{"formula": "B20 AlPt", "case": "(001) face, 4.9 Å thick", "xc": "DFT-LDA", "vacuum work function [eV]": 5.0}
{"formula": "hexagonal C2MoSi", "sg": "P63mc, hexagonal", "case": "(10-10) face, 10.7 Å thick", "xc": "DFT (PBEsol)", "vacuum work function [eV]": 4.6}
{"formula": "CsCl-type RuTi", "case": "(110) face, 6.5 Å thick", "xc": "DFT (PBE)", "vacuum work function [eV]": 4.6}
{"formula": "cubic rhodium (Rh)", "sg": "Fm-3m, cubic", "case": "(111) face, 4.4 Å thick", "xc": "DFT (PBEsol)", "vacuum work function [eV]": 5.3, "measured": "work function 5.46 eV (single crystal, (111) face, recommended value from a review of measurements)"}
{"formula": "ScTaFe2", "sg": "Fm-3m", "case": "(110) surface, 4.3 Å film", "xc": "DFT (PBEsol)", "remark": "doubtful", "vacuum work function [eV]": 3.9}
{"formula": "half-Heusler NiMnSb", "sg": "F-43m", "case": "(110) surface, 10.3 Å film", "xc": "r2SCAN meta-GGA", "vacuum work function [eV]": 4.6}
{"formula": "Ag3Au", "case": "thin (0001)-oriented layer, approximately 7 Å thick, with Cu on the outermost Ag sites", "xc": "DFT (PBEsol)", "vacuum work function [eV]": 4.9}
{"formula": "rutile ruthenium dioxide", "case": "(001) face, 10.8 Å thick", "xc": "DFT (PBEsol)", "vacuum work function [eV]": 4.4, "measured": "RuO2 (P42/mnm): work function 5.1 eV"}
{"formula": "hexagonal tantalum digermanide (TaGe2)", "sg": "P6222, hexagonal", "case": "(0001) face, 11.2 Å thick", "xc": "rev-vdW-DF2", "vacuum work function [eV]": 4.5}
{"formula": "GeCr2SiSe6", "case": "neutral Ge-on-Cr antisite in a sheet, 30-atom cell", "xc": "DFT-LDA", "remark": "doubtful", "vacuum work function [eV]": 5.2}
{"formula": "tetragonal cupric oxide (CuO)", "sg": "P42/mmc, tetragonal", "case": "(101) face, 10.1 Å thick", "xc": "DFT (PBE)", "vacuum work function [eV]": 5.5, "measured": "CuO (tenorite, C2/c): work function 5.3 eV"}
{"formula": "cubic strontium disilicide", "case": "(001) face, 6.5 Å thick", "xc": "HSE06 hybrid DFT", "vacuum work function [eV]": 3.6}
{"formula": "tetragonal tungsten disilicide", "sg": "I4/mmm, tetragonal", "case": "(001) face, 15.7 Å thick", "xc": "DFT (PBE)", "vacuum work function [eV]": 4.5, "measured": "WSi2 (I4/mmm): work function 4.7 eV (approximate mid-value of reported values)"}
{"formula": "delafossite CuRhO2", "sg": "R-3m", "case": "(11-20) surface, 7.7 Å film", "xc": "PW91", "vacuum work function [eV]": 4.4}
{"formula": "CoNiCu", "sg": "I4mm", "case": "(100) surface, 3.7 Å film", "xc": "r2SCAN meta-GGA", "vacuum work function [eV]": 4.3}
{"formula": "cubic manganese monogermanide (MnGe)", "sg": "P213, cubic", "case": "(001) face, 9.2 Å thick", "xc": "DFT-LDA", "vacuum work function [eV]": 4.5}